Computed values

Compound & Space group & Case & observed & Method & Result \\
\hline
BaMnSb$_2$ & I4/mmm & +1% biaxial strain in the (001) plane & - & PBE+U & magnetic moment 0.0 μB per atom \\
KTlCl$_2$ & P$\bar{3}$m1 & on the lattice of KTlBr2 & - & PBE0@PBE & calculated smallest direct gap 5.405 eV \\
PtB (platinum monoboride) & Pnma & on the lattice of CoB & - & r²SCAN & density of states within about 0.2 eV of the Fermi level 0.200 states/eV per atom \\
ZnWO4 & P2/c & -0.5% biaxial strain in the (001) plane & ZnWO4 (wolframite, P2/c): a = 4.68, b = 5.712, c = 4.933 Å (powder x-ray diffraction, on the paper's own axes); unstrained ZnWO4 (P2/c): density = 7.87 g/cm³ & PBE & lattice constant a 4.715 Å; lattice constant b 5.790 Å; lattice constant c 4.998 Å; density 7.625 g/cm³; mean distance to the nearest neighbour 1.892 Å; shortest distance from W to its first shell of neighbours 1.812 Å \\